Relaxed structures from a DFT study of Re on Si's site in Si3N4 (P31c)

They can include metastable forms and reference structures, such as a clean host or a free molecule. Learned potentials proposed many of the starting structures, and made any amorphous part.

A periodic cell (N48ReSi35, charge -5), relaxed in DD-RSH-CAM:
84
Lattice="3.8763 -6.7139 5.6197 -7.7525 0 5.6197 -3.8763 -6.7139 -5.6197" pbc="T T T"
N -3.83 -6.675 -4.023
N -2.766 -8.76 -2.715
N -6.292 -6.661 -2.633
N -2.552 -4.62 -2.646
N -5.028 -9.314 -1.271
N -8.731 -6.398 -1.294
N -1.013 -6.387 -1.282
N -1.079 -2.656 -1.323
Si -3.503 -8.408 -1.188
N -3.866 -6.65 -1.211
Si -5.474 -6.083 -1.196
Si -2.544 -5.524 -1.174
N -5.623 -4.36 -1.2
Re -1.85 -10.679 -0.369
Si -6.145 -9.601 -0.002
Si -0.256 -7.384 -0.022
Si -7.94 -7.259 -0.025
Si -5.198 -3.193 -0.002
Si -2.294 -2.576 -0.013
N -2.663 -8.678 0.203
N -6.293 -6.75 0.183
N -2.687 -4.455 0.165
N -5.561 -9.01 1.543
N -8.737 -7.008 1.503
N -1.004 -7.006 1.522
N -5.01 -4.049 1.527
Si 0.282 -11.673 1.596
Si -10.299 -7.788 1.572
Si -2.537 -7.812 1.609
Si -5.468 -7.263 1.623
Si -3.522 -4.945 1.587
N -1.634 -2.384 1.627
N -1.11 -10.798 1.738
N -3.862 -6.645 1.653
Si -1.522 -0.668 1.681
N -7.708 -4.47 2.475
N 0.031 -4.496 2.503
N -3.856 -11.146 2.589
Si -4.061 -12.834 2.785
Si -2.272 -10.488 2.843
Si -5.202 -10.129 2.834
Si -0.185 -6.168 2.818
Si -7.98 -6.143 2.807
Si -6.148 -3.816 2.791
Si -1.292 -3.49 2.849
Si -9.072 -3.441 2.779
N -6.463 -11.314 3.005
N -2.715 -8.809 3.017
N -6.322 -6.654 2.997
N 1.444 -6.733 3.028
N -2.641 -4.576 3.019
Si 1.602 -3.762 2.999
N -6.484 -2.136 2.968
N -1.152 -6.492 4.24
N -5.036 -9.302 4.346
N -5.565 -4.386 4.346
Si -6.428 -12.3 4.446
Si -3.571 -8.386 4.448
Si -2.581 -5.599 4.409
Si -7.385 -1.708 4.385
N -3.918 -6.691 4.452
Si -5.539 -6.131 4.46
Si 2.283 -6.131 4.535
N -7.757 -8.993 5.241
N -0.053 -8.841 5.299
N -3.848 -2.238 5.323
N 0.73 -5.339 5.455
Si -6.248 -9.592 5.598
Si -0.039 -6.928 5.571
N 1.734 -7.385 5.716
Si -5.204 -3.273 5.651
N -6.438 -11.303 5.845
N -2.649 -8.795 5.833
N -6.344 -6.749 5.827
N -2.686 -4.57 5.812
N -6.446 -2.084 5.777
N -5.537 -9.028 7.126
N -0.987 -6.95 7.13
Si -2.505 -7.789 7.221
N -3.861 -6.698 7.233
N -5.022 -4.062 7.178
Si -5.508 -7.293 7.257
Si -3.571 -4.991 7.267
N -3.772 -6.764 9.979

A periodic cell (N48ReSi35, charge -5, net moment 2 μB), relaxed in DD-RSH-CAM with forces of up to 0.28 eV/Å left:
84
Lattice="3.8763 -6.7139 5.6197 -7.7525 0 5.6197 -3.8763 -6.7139 -5.6197" pbc="T T T"
N -3.83 -6.68 -4.017
N -2.768 -8.764 -2.707
N -2.555 -4.626 -2.652
N -6.292 -6.657 -2.632
N -5.024 -9.313 -1.271
N -8.732 -6.401 -1.292
N -1.015 -6.391 -1.283
N -1.081 -2.656 -1.321
Si -3.506 -8.403 -1.176
N -3.867 -6.647 -1.208
Si -5.475 -6.081 -1.193
Si -2.544 -5.522 -1.175
N -5.623 -4.36 -1.202
Re -1.748 -10.673 -0.382
Si -6.139 -9.609 -0.002
Si -0.263 -7.392 -0.025
Si -7.938 -7.262 -0.024
Si -5.196 -3.189 -0.004
Si -2.298 -2.569 -0.009
N -2.687 -8.681 0.222
N -6.292 -6.75 0.185
N -2.686 -4.455 0.165
N -5.566 -9.011 1.545
N -8.739 -7.013 1.503
N -0.996 -7.009 1.521
N -5.009 -4.05 1.524
Si 0.273 -11.678 1.586
Si -10.3 -7.792 1.577
Si -2.538 -7.809 1.615
Si -5.468 -7.264 1.625
Si -3.52 -4.944 1.588
N -1.631 -2.385 1.632
N -1.108 -10.782 1.736
N -3.863 -6.642 1.66
Si -1.523 -0.67 1.686
N -7.711 -4.47 2.474
N 0.04 -4.49 2.507
N -3.855 -11.147 2.592
Si -4.061 -12.834 2.794
Si -2.273 -10.483 2.846
Si -5.202 -10.129 2.835
Si -0.177 -6.168 2.825
Si -7.983 -6.143 2.806
Si -6.148 -3.818 2.784
Si -9.078 -3.445 2.782
Si -1.292 -3.493 2.854
N -6.466 -11.314 3.009
N -2.721 -8.809 3.02
N -6.326 -6.657 2.997
N 1.458 -6.725 3.042
N -2.64 -4.577 3.021
Si 1.606 -3.757 2.973
N -6.478 -2.137 2.966
N -1.171 -6.53 4.217
N -5.037 -9.302 4.348
N -5.57 -4.391 4.341
Si -6.431 -12.309 4.448
Si -2.578 -5.606 4.406
Si -7.38 -1.716 4.387
Si -3.57 -8.383 4.451
N -3.922 -6.69 4.456
Si -5.543 -6.136 4.461
Si 2.289 -6.126 4.583
N -7.763 -9.009 5.223
N -0.055 -8.837 5.299
N -3.84 -2.238 5.317
N 0.665 -5.274 5.38
Si -6.243 -9.596 5.599
Si -0.041 -6.891 5.562
Si -5.197 -3.272 5.635
N 1.724 -7.382 5.726
N -6.431 -11.306 5.845
N -2.649 -8.794 5.836
N -6.348 -6.764 5.826
N -2.686 -4.576 5.811
N -6.444 -2.091 5.782
N -5.545 -9.03 7.129
N -0.985 -6.932 7.124
Si -2.5 -7.785 7.221
N -3.862 -6.699 7.237
N -5.021 -4.057 7.163
Si -5.51 -7.295 7.266
Si -3.572 -4.993 7.267
N -3.768 -6.777 9.987
